Simulation summary

Crystal; Space group; System; Method; Remark; Result; expt.
In4PtBa; Cmcm; -; r2SCAN; -; volume 25.9 Å³ per atom; -
K2B2S3O13; C2; -; r2SCAN; -; volume 13.2 Å³ per atom; -
AlSc3; P63/mmc; -; r2SCAN; -; "D_calc 3.08 g/cc; energy relative to the most stable decomposition products -13 meV atom⁻¹; atomization energy per atom 4.21 eV per atom; electronic DOS g(E_F) 0.84 per eV per atom"; -
CuBe2F6; C2/c; -; r2SCAN; -; formation energy from the elements -2.87 eV per atom; -
Fe3NaGe2O8; Pmna; -; r²SCAN+U; -; "largest site-resolved magnetic moment 4.02 μB; magnetization 0.00 T; energy advantage of parallel spin alignment over the best alternative arrangement -5 meV per magnetic atom"; -
AgCs2I3; Pnma; -; HSEsol; -; magnetic moment per atom 0.00 Bohr magnetons per atom; -
Ni6TaTi; P-6m2; -; r2SCAN; -; volume 11.7 Å³ per atom; -
NaSbSe2; P63/mmc; -; r²SCAN+rVV10; -; volume 25.8 Å³ per atom; -
CoCuF6; C2/c; -; r²SCAN+U; -; volume 11.0 Å³ per atom; -
alpha-V2CoO6; -; -; r2SCAN; the magnetic order is undecided; "largest site-resolved magnetic moment 2.48 μB; magnetization 0.00 T; energy advantage of parallel spin alignment over the best alternative arrangement 0.0 meV per magnetic atom"; ordered moment 4.77 μB (for Co, including a large orbital part, at 4 K, by neutron diffraction, on a powder), saturation moment per atom 0.5 μB (powder, in a saturating field, 2 K, SQUID-VSM)
Li3AlS3; P1; -; r²SCAN+rVV10; -; volume 18.1 Å³ per atom; -
Lu2Sr2S5; C2/m; -; r²SCAN+rVV10; -; magnetic moment per atom 0.00 Bohr magnetons per atom; -
Co2FeScB2; Cmmm; -; PBE; -; "largest site-resolved magnetic moment 1.02 μB; magnetization 0.23 T; absolute spin polarisation at the Fermi level 47 %; energy advantage of parallel spin alignment over the best alternative arrangement 8 meV per magnetic atom"; -
PbSrO3; R-3; -; r2SCAN; -; formation energy from the elements -1.91 eV per atom; PbSrO3 (Pnma): formation enthalpy -949.4 kJ/mol (powder, 298.15 K, isoperibol solution calorimetry in 6M HCl)
PaB; Cmcm; -; r2SCAN; -; volume 15.4 Å³ per atom; -
BiTl5O4; P1; NSP calculation; r2SCAN; -; formation energy from the elements -0.78 eV per atom; -